1. antifluorite lithium telluride: HSE06@PBE computed Eg (direct) 4.035 eV
2. monoclinic Sc2AlGaO6 in Cm: DFT-PBEsol computed Eg (direct) 2.873 eV
3. cubic thallium hexachlorostannate in Fm-3m, under biaxial strain of -3.6% in the (001) plane, other dimensions fixed: PBEsol0 computed Eg (direct) 4.169 eV
4. alpha-PbO2-type tin dioxide: DFT (r2SCAN) computed Eg (direct) 2.085 eV [measured: SnO2 (Pbcn): band gap 3.74 eV (film, optical transmission)]
5. cubic cuprous oxide in Pn-3m, +0.75% (001) biaxial strain: HSE06+D3(BJ) computed Eg (direct) 2.013 eV [measured: unstrained Cu2O (Pn-3m): band gap 2.0 eV (bulk)]
6. trigonal ScAlN2 in P3m1, [0001] axis strained uniaxially by +0.75%: DFT-PBEsol computed Eg (direct) 3.208 eV
7. GeSnSe4, atomically thin sheet: PW91 computed Eg (direct) 0.405 eV
8. trigonal Cd8S7Se in P3m1: HSE06@PBE computed Eg (direct) 1.485 eV